Q: What does PBEsol give for ordered Cs₀.₅Rb₀.₅CuHfN₂ [I4̄2m] (+0.5% biaxial strain in the (001) plane) (remark: doubtful: the gap is so narrow that the bands may be crossed or inverted)?
A: The calculated VBM–CBM gap is 0.1 eV.

Q: What does PBEsol give for Al₂LaYO₆ [P2₁/c] (on the lattice of YLuAl2O6)?
A: The calculated VBM–CBM gap is 3.5 eV.

Task: estimate the HSE06@PBE result for pyrochlore Ta₂Cd₂O₇ (+1% uniaxial strain along [110]).
Answer: calculated VBM–CBM gap 3.6 eV
In experiments on unstrained Ta2Cd2O7 (Fd-3m), the band gap is 3.35 eV.

Q: What does HSE06@PBE give for Li₅SbO₅ [C2/m] (-3% uniaxial strain along [001])?
A: The calculated VBM–CBM gap is 4.8 eV.

Task: estimate the PBEsol result for NiPdGe₂ [Pmn2₁] (+2.25% biaxial strain in the (001) plane).
Answer: calculated VBM–CBM gap 0.0 eV

Q: What does revPBE give for Ga₃Ru [P4₂/mnm]?
A: The calculated VBM–CBM gap is 0.4 eV.

Task: estimate the GW (G0W0@PBE) result for β-V₂Zn₂O₇ [C2/m] (-2.4% uniaxial strain along [100]).
Answer: calculated VBM–CBM gap 3.6 eV

Q: What does PBEsol give for Ge₂SbGaTe₅ [P3m1] (+3% biaxial strain in the (0001) plane, other dimensions held)?
A: The calculated VBM–CBM gap is 0.0 eV.

Task: estimate the PBE result for ordered K₀.₅Na₀.₅BiO₃ [R3].
Answer: calculated VBM–CBM gap 1.1 eV

Task: estimate the rev-vdW-DF2 result for ordered GeS₀.₂₅Se₀.₅Te₀.₂₅ [Pm].
Answer: calculated VBM–CBM gap 0.6 eV

Task: estimate the LDA result for SnSSe [Cc] (+0.8% uniaxial strain along [010]).
Answer: calculated VBM–CBM gap 1.4 eV
When SnSSe (alloy, P-3m1) is measured, the band gap is 1.59 eV (nanostructure, diffuse reflectance).

Task: estimate the GW (G0W0@PBEsol) result for AlScO₃ [R3̄c].
Answer: calculated VBM–CBM gap 6.4 eV

Task: estimate the PBE+D3(BJ) result for CaSrF4 [P4/nmm].
Answer: calculated VBM–CBM gap 5.5 eV

Task: estimate the LDA result for ordered Ta₀.₇₅Nb₀.₂₅C [P2/c].
Answer: calculated VBM–CBM gap 0.0 eV

Task: estimate the GLLB-SC result for ordered Sn₀.₅Si₀.₅C [P4̄m2] (+1.6% biaxial strain in the (001) plane).
Answer: calculated VBM–CBM gap 2.3 eV

Task: estimate the HSE06+D3(BJ) result for SnHfMg₄O₈ [C2/m].
Answer: calculated VBM–CBM gap 4.8 eV

Task: estimate the PW91 result for Ag3Au3Sn2 [R3m].
Answer: calculated VBM–CBM gap 0.0 eV

Task: estimate the PBEsol result for TaNb3Co8 [P3m1] (no spin).
Answer: calculated VBM–CBM gap 0.0 eV

Task: estimate the revPBE+SOC result for ZnLi₃ [Fm3̄m].
Answer: calculated VBM–CBM gap 0.0 eV

Q: What does r2SCAN give for Cd5S3Te2 [I-4m2]?
A: The calculated VBM–CBM gap is 0.9 eV.
Experiment gives CdS0.6Te0.4 (alloy) an optical gap of 1.54 eV (film, direct allowed transition, Tauc plot).

Task: estimate the RPBE result for ordered Li₂Zr₀.₅Ti₀.₅SiO₅ [P4mm] (+2.4% biaxial strain in the (001) plane).
Answer: calculated VBM–CBM gap 3.1 eV

Task: estimate the PBEsol result for HfZrO4 [Pc] (-0.8% biaxial strain in the (001) plane).
Answer: calculated VBM–CBM gap 4.0 eV

Task: estimate the optB88-vdW result for SnSrS₃ [R3m].
Answer: calculated VBM–CBM gap 0.4 eV

Q: What does HSE06@PBE give for InBr [Cmcm] (+1% uniaxial strain along [100])?
A: The calculated VBM–CBM gap is 1.4 eV.
When unstrained InBr (Cmcm) is measured, the band gap is 2.13 eV (single crystal, 2 K, wavelength-modulated absorption).

Task: estimate the SCAN result for La2YTaO7 [Cmmm] (at 5 GPa).
Answer: calculated VBM–CBM gap 3.6 eV

Q: What does PBE give for CuPt-ordered GaCuS₂?
A: The calculated VBM–CBM gap is 0.2 eV.
Experiment gives GaCuS2 (chalcopyrite, I-42d) a band gap of 2.4 eV (direct).

Q: What does HSE06 give for alpha-SnCsI₃ [Pm3̄m] (+1.6% uniaxial strain along [001])?
A: The calculated VBM–CBM gap is 0.8 eV.

Task: estimate the revPBE result for Sn₄Pd₃Au [C2/m].
Answer: calculated VBM–CBM gap 0.0 eV

Task: estimate the LDA result for cubic ZrPbO₃.
Answer: calculated VBM–CBM gap 2.0 eV

Q: What does HSE06 give for ZnPbRb₂Br₆ [P4/mmm] (at 1.5 GPa)?
A: The calculated VBM–CBM gap is 1.4 eV.

Q: What does HSE06@PBE give for Li2ZnCdP2 [P-4m2] (+2% uniaxial strain along [100])?
A: The calculated VBM–CBM gap is 1.6 eV.

Q: What does HSE06@PBE give for SiSe₂ [Ibam] (-0.75% biaxial strain in the (100) plane)?
A: The calculated VBM–CBM gap is 2.4 eV.
Experiment gives unstrained SiSe2 (phase not stated) a band gap of 2.4 eV.